First-principles data

MVS run on Cu3Au-type MnNi3, +1% [110] uniaxial strain finished: theoretical band gap = 0.0 eV [measured: unstrained MnNi3 (ordered fcc, Pm-3m): band gap 0 eV (metallic, no gap)]
PET-MAD-S 1.6 (machine-learned potential) run on Al4NP2Sb in P-4m2 (remark: without LO-TO splitting) finished: highest zone-center phonon frequency = 534 cm⁻¹
DFT-PBEsol run on SrMnSnSb in Cmcm finished: bulk modulus = 53 GPa
DFT-HSE06 run on BaCaAuAg in F-43m (remark: without LO-TO splitting) finished: highest zone-center phonon frequency = 137 cm⁻¹
DFT-r2SCAN run on Sr2AlTaO6 in C2/m finished: theoretical smallest direct gap = 4.115 eV
DFT-r2SCAN run on MgHfF6 in Fm-3m finished: formation energy = -4.1 eV per atom
DFT-PBEsol run on Ti2RuMoC4 in P2/m finished: formation energy = -0.3 eV per atom
DFT-HSE06 run on KSrHf2O6 in P4/mmm finished: volume = 14 Å³ per atom
HISS run on PtPd2Ga in Fmmm finished: density of states within about 0.4 eV of the Fermi level = 0.313 states/eV per atom
PET-OMAD-S (machine-learned potential) run on KNa2AsO4 in I-42m finished: lowest optical phonon at the zone centre (negative if imaginary) = 105.9 cm⁻¹
DFT-r2SCAN run on ScTiCo2 in Cmmm (remark: doubtful: two programs disagree under PBEsol) finished: net magnetic moment = 0.3 μB per atom
MS-B86bl run on AlBNSb in Pmm2 finished: formation energy = 0.1 eV per atom
DFT-PBEsol run on NaZr2BiTe2 in R-3m, at 4.5 GPa finished: volume = 25 Å³ per atom
r²SCAN+rVV10 run on In2AlNSb2 in P3m1, at 4 GPa finished: theoretical band gap = 0.0 eV
r²SCAN+D3(BJ)-ATM run on rhombohedral Sb, (11-20)-plane biaxial strain: +1%, cell clamped out of plane finished: energy relative to the unstrained cell = 1.690 meV/atom, mean in-plane stress, positive in tension = 0.860 GPa
DFT-r2SCAN run on HfInS2 in R-3m finished: volume = 25 Å³ per atom
DFT (LDA) run on Mn2CoIn in P4mm finished: net magnetic moment = 1.8 μB per atom [measured: Mn2CoIn (F-43m): saturation moment per atom 0.475 μB (polycrystal, 5 K, SQUID)]
r²SCAN+D3(BJ) run on NbPt2Se3Te3 in P3m1 finished: formation energy = -0.4 eV per atom
DFT-HSE06 run on RaNiBr6 in R-3m finished: formation energy = -1.1 eV per atom
DFT-r2SCAN run on Na2InAlSeS3 in P1 finished: static dielectric constant = 7
DFT-r2SCAN run on CoPt3 in C2/m finished: lowest optical phonon at the zone centre (negative if imaginary) = 86.87 cm⁻¹
DD-PBE0 run on Be2Zn3Se4Te in R3m, -3% biaxial strain in the (11-20) plane finished: theoretical smallest direct gap = 2.473 eV
DFT-PBEsol run on Sc3In3SnGe2Al3 in P-1 finished: bulk modulus = 78 GPa
DFT-r2SCAN run on CaMg5P4 in P-3m1, biaxially strained by +0.8% in the (0001) plane finished: static dielectric constant = 18